Simulation summary

delta′-niobium(III) nitride (+2% uniaxial strain along [0001]) was studied in r2SCAN meta-GGA, where its density of states N(E) averaged over approximately EF ± 0.2 eV equals 0.178 states/eV per atom, its mean magnitude of the group velocity on the Fermi surface equals 3.957 10⁵ m/s, its strain energy equals 7.438 meV/atom and its axial stress under uniaxial loading (tensile positive) equals 11.27 GPa.
CdI2-type hafnium(IV) sulfide (+1% biaxial strain in the (0001) plane) was studied in PET-OMat-S+D3(BJ) (machine-learned potential), where its volume equals 22 A^3/atom.
hexagonal Ta3C2 (P6_3/mmc) was studied in SCAN (remark: doubtful: it includes the strain energy of another functional's geometry), where its formation energy from the elements equals -0.4 eV per atom.
Within DFT (PBE), PdCu3InBi (P-6m2) (at 4 GPa) (remark: doubtful) is found to have a density of states N(E) averaged over approximately EF ± 0.2 eV of 0.316 states/eV per atom.
Cu3Au-type MnPt3 was studied in DFT (PBE), where its elastic tensor component C44 equals 117.9 GPa, its maximum spin magnetic moment on a single atom equals 3.833 Bohr magnetons, its Voigt-Reuss-Hill Poisson ratio ν_VRH equals 0.324, its longitudinal wave velocity of the polycrystalline aggregate equals 4.349 km/s, its vt (polycrystal) equals 2.220 km/s and its Debye characteristic temperature from elastic data equals 299.1 K. When it is measured, the ordered moment is 3.6 μB (Cu3Au type, for Mn, 77 K, neutron diffraction and magnetization).
cubic Ca3Pb (Pm-3m) (-0.8% uniaxial strain along [001]) was studied in PET-OMAD-S (machine-learned potential), where its volume equals 31 A^3/atom.
Within DFT (PBEsol), La4LuSc3O12 (P-1) (+4.5% shear strain between [010] and [100]) is found to have a strain energy of 6.791 meV/atom and a shearing stress (τ) of 3.588 GPa.
2H-WSe2 (P63/mmc) (at 2 GPa) was studied in PBE+D3(BJ), where its calculated Eg equals 0.8 eV. Experimentally, WSe2 (P63/mmc) has a band gap of 1.2 eV (n-type).
cubic BST 50/50 (BaSrTi2O6) (Fm-3m) was studied in HSE06 hybrid DFT, where its calculated Eg^dir equals 3.248 eV. In the lab, BaSrTi2O6 (alloy, Pm-3m) shows a smallest direct gap of 3.96 eV (film, optical transmittance).
Within MACE-MPA-0 (machine-learned potential), monoclinic ordered Hf0.5Zr0.5O2 (P2_1/c) is found to have a relative energy E_rel (reference: C2/m structure) of -42.06 meV/atom.
CaF2-type nickel disilicide (-4.5% uniaxial strain along [001]) was studied in PET-OMAD-S (machine-learned potential) (remark: without LO-TO splitting), where its highest phonon wavenumber at q = 0 (without LO–TO splitting) equals 380 cm⁻¹.
Within DFT-LDA, cubic BaLaTi2O6 (Fm-3m) (+2.25% shear strain between [001] and [110]) is found to have a nearest-neighbor distance averaged over all atoms of 2.108 Å, a minimum first-shell distance around La of 2.738 Å and a distance from lanthanum to the furthest atom in its first coordination sphere of 2.782 Å.
SnGe3Se2Te2 (Pm) was studied in MACE-MPA-0 (machine-learned potential) (remark: doubtful: it includes the strain energy of another functional's geometry), where its formation energy from the elements equals -0.2 eV per atom.
Within PET-OMat-S (machine-learned potential), tetragonal Co2CuAl (P4/mmm) (remark: without LO-TO splitting) is found to have a highest phonon wavenumber at q = 0 (without LO–TO splitting) of 318 cm⁻¹.
Within r2SCAN meta-GGA, SnCd2Se3 (I4/mmm) is found to have a density of states N(E) averaged over approximately EF ± 0.2 eV of 0.138 states/eV per atom.
trigonal titanium(IV) oxide (TiO2) (P3_221) (-1.6% biaxial strain in the (0001) plane) was studied in DFT (PBE), where its strain energy equals 2.366 meV/atom and its mean in-plane normal stress in the tension-positive convention equals -1.071 GPa.
Within PET-OMat-S (machine-learned potential), monoclinic Fe2CoMnB4 (Pm) is found to have a volume of 8 A^3/atom.
Within DFT (PBEsol), monoclinic GeSi11 (Cm) is found to have a calculated Eg of 0.5 eV.
Within MACE-MPA-0 (machine-learned potential), tetragonal La2ScTiO6 (P4/mmm) is found to have a volume of 13 A^3/atom.
Within MACE-MPA-0+D3(BJ) (machine-learned potential), I-aurous bromide (+3% biaxial strain in the (001) plane) is found to have a strain energy of 3.422 meV/atom and a mean in-plane normal stress in the tension-positive convention of 0.633 GPa.
An ultrathin sheet of WMoS3Se (+0.8% uniaxial strain in its plane, at right angles to a shortest lattice vector) was studied in GLLB-SC, where its electron effective mass m* equals 0.37 m0.
monoclinic PtNi3SiGe3 (Pm) was studied in DFT (PBEsol), where its formation energy from the elements equals -0.5 eV per atom.
Within DFT-LDA, orthorhombic SbB7N8 (Pmm2) is found to have a density of states N(E) averaged over approximately EF ± 0.4 eV of 0.155 states/eV per atom.
trigonal ordered In0.5Ga0.5N (P3m1) was studied in GW (G0W0 from PBE), where its calculated Eg^dir equals 0.526 eV. Experiment gives In0.5Ga0.5N (alloy, wurtzite, P63mc) a band gap of 1.75 eV (film, 295 K, optical absorption).